First-principles data

DFT (PBEsol) gives inverse perovskite Sc3AlC a volume of 18 Å³ per atom.
DFT (r2SCAN) predicts that Hf3InN4 (Pm-3m) has a volume of 12 Å³ per atom.
PBE+D3(BJ) predicts that Bi4P2Te5Se (P3m1) has a volume of 29 Å³ per atom.
DFT (PBE) predicts that NaBaHfBiO6 (F-43m) (-1.5% uniaxial strain parallel to [110]) has a volume of 15 Å³ per atom.
SevenNet-l3i5 (machine-learned potential) gives CuGaO2 (R3m) (-1.2% biaxial strain in the (10-10) plane) a volume of 12 Å³ per atom. Experiment gives unstrained CuGaO2 (R-3m) a volume of 11.32 Å³/atom (diffraction).
r2SCAN+D3(BJ) predicts that AlB7N8 (Fmm2) (pressure: 0.5 GPa) has a volume of 9 Å³ per atom.
DFT (PBE) predicts that Al4Ga3As7 (R3m) has a volume of 24 Å³ per atom.
PBE+D3(BJ) predicts that Pb2Zn3P2O2 (I4/mmm) has a volume of 16 Å³ per atom.